Simulation summary

| Formula | Space group | Case | Theory | Remark | Result | lab value |
|---|---|---|---|---|---|---|
| MoRu4Co | R3 | - | r2SCAN+rVV10 | - | DOS near EF (about ±0.2 eV) 1.160 states/eV per atom | - |
| cubic LiNi₇ | Fm3̄m, cubic | - | PBEsol+SOC | - | DOS near EF (about ±0.2 eV) 1.123 states/eV per atom; largest local spin magnetic moment μ_spin 0.553 μ_B; largest single-atom μ_orb (magnitude) 0.043 μ_B | - |
| La2AlSi | Amm2 | - | MS0 | - | DOS near EF (about ±0.2 eV) 0.847 states/eV per atom; mean Fermi velocity ⟨vF⟩ 2.713 10⁵ m/s | - |
| RbNaCdF6 | P312 | +4.5% shear strain between [11-20] and [0001] | r2SCAN+D3(BJ) | - | DOS near EF (about ±0.2 eV) 1.217 states/eV per atom | - |
| tetragonal InAg₆Al | P4/mmm, tetragonal | - | HSE06 | - | DOS near EF (about ±0.2 eV) 0.247 states/eV per atom | - |
| tetragonal La₂AuAl₇ | P4̄m2, tetragonal | keeping the Sr₂AuAl₇ lattice | OFR2 | doubtful | DOS near EF (about ±0.2 eV) 0.314 states/eV per atom | - |
| trigonal Sc₆O | P3̄1m, trigonal | - | HSE12 | - | DOS near EF (about ±0.2 eV) 0.924 states/eV per atom | - |
| cubic NiLi₇ | Fm3̄m, cubic | - | HSE06 | - | DOS near EF (about ±0.2 eV) 0.359 states/eV per atom | - |
| orthorhombic Ta₇Al | Cmmm, orthorhombic | keeping the V₇Al lattice | HSE06 | - | DOS near EF (about ±0.2 eV) 0.512 states/eV per atom | - |
| hexagonal TaW₂NbP₄ | P6̄m2, hexagonal | - | PBEsol+SOC | - | DOS near EF (about ±0.2 eV) 0.439 states/eV per atom | - |
| TaFeIrAl | F-43m | - | mBEEF | - | DOS near EF (about ±0.2 eV) 0.314 states/eV per atom; mean Fermi velocity ⟨vF⟩ 3.883 10⁵ m/s; DOS spin polarization near EF 94.98 %; largest local spin magnetic moment μ_spin 1.291 μ_B | - |
| D03 Fe₃Ga | - | under 6 GPa pressure | WC | - | DOS near EF (about ±0.2 eV) 0.892 states/eV per atom; mean Fermi velocity ⟨vF⟩ 2.494 10⁵ m/s; DOS spin polarization near EF -42.76 %; largest local spin magnetic moment μ_spin 2.414 μ_B | Fe3Ga (Fm-3m) at ambient pressure: ordered moment = 1.7 μB (for Fe) |
| Ru4GeSi | P4/mmm | on the lattice of Pt4GeSi | r2SCAN | - | DOS near EF (about ±0.2 eV) 1.380 states/eV per atom; free-carrier plasma energy averaged over all directions 6.518 eV; in-plane Drude plasma frequency 7.021 eV; bare c-axis plasma frequency ωp,c 5.373 eV; orientationally averaged ρλ figure of merit 5.466 10⁻¹⁶ Ω m²; bulk resistivity × MFP, basal plane 4.768 10⁻¹⁶ Ω m² | - |
| Ga2InSbTe6 | Cm | - | LDA | - | DOS near EF (about ±0.2 eV) 0.127 states/eV per atom | - |
| orthorhombic CaLaIrCu | Amm2, orthorhombic | - | HSE06 | - | DOS near EF (about ±0.2 eV) 0.496 states/eV per atom; mean Fermi velocity ⟨vF⟩ 4.432 10⁵ m/s; Hill-averaged shear modulus GH 28.43 GPa; Hill-averaged Young's modulus 74.03 GPa; VRH Poisson's ratio 0.302; longitudinal sound speed in the polycrystalline material 3.635 km/s | - |
| cubic ScRhNiLi | F4̄3m, cubic | - | vdW-DF-cx | - | DOS near EF (about ±0.2 eV) 0.353 states/eV per atom; mean Fermi velocity ⟨vF⟩ 6.516 10⁵ m/s | - |